Calculated properties

ScTh in P4/mmm, tetragonal was studied in DFT-r2SCAN, where its calculated band gap equals 0.00 eV.
Ti4AlSi4Ge3 in C2 was studied in DFT-PBEsol, where its calculated band gap equals 0.00 eV.
Within DFT-r2SCAN, the (110) surface of galena (PbS) (10.6 Å thin film) is found to have a calculated band gap of 0.25 eV. Measurements on bulk PbS (Fm-3m) find a band gap of 0.41 eV (powder, diffuse reflectance).
InNPSc in R3m, rhombohedral was studied in DFT-PBEsol, where its calculated band gap equals 0.20 eV.
A two-dimensional crystal of MoSe4W in C2/m, monoclinic (1L nanosheet) was studied in DFT (LDA), where its calculated band gap equals 1.57 eV. As measured, Mo0.5W0.5Se2 (monolayer, P63/mmc) has an optical gap of 1.65 eV (monolayer, 12 K, photoluminescence).
Within DFT-HSE06, Pb2SSe in R-3m, rhombohedral is found to have a calculated band gap of 0.93 eV. As measured, PbS0.5Se0.5 (alloy, Fm-3m) has a band gap of 0.33 eV (300 K).
Within DFT-PBE, a STe8(100) slab in C2, monoclinic (7.4 Å thin film) is found to have a calculated band gap of 0.81 eV.
GaInP2 in P3m1, trigonal was studied in HSE06@PBE, where its calculated band gap equals 1.44 eV. As measured, GaInP2 (phase not stated) has a band gap of 1.83 eV (p-type).
Within PBE0@PBE, a GeMgO2(001) slab in Pnma, orthorhombic (15.1 Å thin film) is found to have a calculated band gap of 2.98 eV.
AgC2ZnZr in I-4m2, tetragonal was studied in DFT-PBE, where its calculated band gap equals 0.00 eV.
A two-dimensional crystal of MoSeTe in P63mc, hexagonal (4-layer-thick film) was studied in TPSS, where its calculated band gap equals 0.00 eV.
Within DFT-HSE06, a two-dimensional crystal of MoS4W (remark: doubtful: the step to a band edge, which was taken from another method's bands, may not hold here) is found to have a calculated band gap of 0.27 eV.